{"compound": "HSnPO3", "space_group": "Cc", "method": "HSE06@PBE", "computed minimum direct energy gap [eV]": 4.556}
{"compound": "S8Sn3Zr", "space_group": "P2/m", "method": "HSE06@PBE", "computed minimum direct energy gap [eV]": 1.954}
{"compound": "CSi", "space_group": "P-6m2", "system": "(11-20) face, 7.7 Å thick film", "method": "HSE03", "computed minimum direct energy gap [eV]": 1.455, "expt.": "bulk CSi (3C, F-43m): smallest direct gap = 6.0 eV (298 K)"}
{"compound": "AlGa3N2P2", "space_group": "Cm", "system": "(010) face, 7.0 Å thick film", "method": "LDA", "computed minimum direct energy gap [eV]": 1.571}
{"compound": "BiSb3Se3Te3", "space_group": "Cm", "system": "2D sheet, 2-layer", "method": "HSE06@PBE", "computed minimum direct energy gap [eV]": 0.614}
{"compound": "Al2AsSb", "space_group": "R3m", "method": "HSE06", "computed minimum direct energy gap [eV]": 1.096}
{"compound": "AlN2Sc", "space_group": "P4/mmm", "method": "LDA", "computed minimum direct energy gap [eV]": 0.582}
{"compound": "C3GeSi3Sn", "space_group": "R3m", "system": "(11-20) face, 6.7 Å thick film", "method": "LDA", "computed minimum direct energy gap [eV]": 0.445}
{"compound": "orthorhombic MgN2Si", "space_group": "Pna21", "method": "PBE0@PBE", "computed minimum direct energy gap [eV]": 6.641, "expt.": "MgN2Si (Pna21): smallest direct gap = 6.35 eV (film, optical transmittance)"}
{"compound": "cubic SrF2", "space_group": "Fm-3m", "system": "(110) surface, 8.2 Å film", "method": "HSE06@PBE", "computed minimum direct energy gap [eV]": 7.566}
{"compound": "diamond cubic Si", "system": "(111) face, slab thickness 12.6 Å, H-passivated", "method": "HSE06", "computed minimum direct energy gap [eV]": 2.475, "expt.": "bulk Si (Fd-3m): smallest direct gap = 3.4 eV (300 K)"}
{"compound": "In3AlP2As2", "space_group": "Cm", "method": "PBEsol", "computed minimum direct energy gap [eV]": 0.532}
{"compound": "AlBN2", "space_group": "Cm", "system": "(010) face, 5.3 Å thick film", "method": "HSE06@PBE", "computed minimum direct energy gap [eV]": 3.304}
{"compound": "BiSbSeTe2", "space_group": "C2/m", "system": "sheet, 2 layers", "method": "HSE06@PBE", "computed minimum direct energy gap [eV]": 0.758}
{"compound": "Hf3Se8Zr", "space_group": "P-3m1", "method": "r2SCAN+rVV10", "computed minimum direct energy gap [eV]": 0.657}
{"compound": "MoS3TeW", "space_group": "Pmn21", "system": "2D sheet, 2-layer", "method": "PBE+D3(BJ)", "computed minimum direct energy gap [eV]": 0.857}
{"compound": "In2AlP3", "space_group": "Imm2", "system": "(010) surface, 12.2 Å film", "method": "HSE06@PBE", "computed minimum direct energy gap [eV]": 2.303}
{"compound": "cubic Br6Rb2Sn", "system": "(111) face, 6.4 Å thick film", "method": "LDA", "computed minimum direct energy gap [eV]": 1.297}
{"compound": "CdHgTe2", "space_group": "Pmn21", "method": "PBEsol+D3", "computed minimum direct energy gap [eV]": 0.206}
{"compound": "Pb2SSe", "space_group": "R-3m", "method": "revPBE", "computed minimum direct energy gap [eV]": 0.338, "expt.": "PbS0.5Se0.5 (alloy, Fm-3m): band gap = 0.33 eV (300 K)"}
{"compound": "SSe3SnZr", "space_group": "Cm", "system": "2D sheet, layer number N = 1", "method": "HSE06@PBE", "computed minimum direct energy gap [eV]": 1.968}
{"compound": "BeP2Sn", "space_group": "I-42d", "system": "(110) face, 5.7 Å thick film", "method": "r2SCAN+D3(BJ)", "computed minimum direct energy gap [eV]": 0.690}
{"compound": "ilmenite-type GeMgO3", "system": "(0001) face, 18.6 Å thick film", "method": "r2SCAN", "computed minimum direct energy gap [eV]": 4.767, "expt.": "bulk GeMgO3 (Pbca): optical gap = 5.68 eV (polycrystal, 295 K, diffuse reflectance)"}
{"compound": "zinc-blende ZnSe", "space_group": "F-43m", "method": "BLYP+D3(BJ)", "computed minimum direct energy gap [eV]": 1.387, "expt.": "band gap = 2.7 eV (zincblende, 298 K)"}
{"compound": "rock-salt AgCl", "space_group": "Fm-3m", "method": "AM05", "computed minimum direct energy gap [eV]": 3.149, "expt.": "smallest direct gap = 5.1 eV (roughly, at an unstated temperature, from the absorption edge)"}
{"compound": "In2STe", "space_group": "Pmn21", "system": "(100) face, 8.4 Å thick film", "method": "PBE0@PBE", "computed minimum direct energy gap [eV]": 2.365}
{"compound": "TeZn", "system": "slab cut parallel to the (10-10) plane, ca. 11 Å thick, outermost tellurium exchanged for selenium", "method": "HSE06@PBE", "computed minimum direct energy gap [eV]": 2.196}
{"compound": "PtS2Se2Sn", "space_group": "C2/m", "system": "2D sheet, 2-layer", "method": "r2SCAN+rVV10", "computed minimum direct energy gap [eV]": 1.102}
{"compound": "MgZnO2", "space_group": "P3m1", "method": "HSE03", "computed minimum direct energy gap [eV]": 3.253, "expt.": "MgZnO2 (alloy, P63mc): band gap = 4.5 eV (film)"}
{"compound": "theta-Al2O3", "system": "(110) face, 11.4 Å thick film", "method": "vdW-DF-cx", "computed minimum direct energy gap [eV]": 3.242, "expt.": "bulk Al2O3 (α, R-3c): band gap = 8.8 eV (300 K)"}
{"compound": "In2P3Tl", "space_group": "P3m1", "system": "(11-20) face, 4.2 Å thick film", "method": "HSEsol", "computed minimum direct energy gap [eV]": 2.271}
{"compound": "Ge2Sb2Te5", "space_group": "Cm", "system": "(010) face, 12.2 Å thick film", "method": "PBEsol", "computed minimum direct energy gap [eV]": 0.583, "expt.": "bulk Ge2Sb2Te5 (hexagonal, P-3m1): optical gap = 0.5 eV"}